Simulation summary

## brucite magnesium hydroxide (space group P-3m1)
r2SCAN results
volume: 8.0 Å3/atom
experimental value: volume 8.15 Å³/atom (diffraction)

## HfO2: monoclinic HfO2 with 1 Ag, 1 C, 1 O and 1 H added, in charge state +2, structure 8f125a
PBEsol results
E_rel (start = 0): -5.78 eV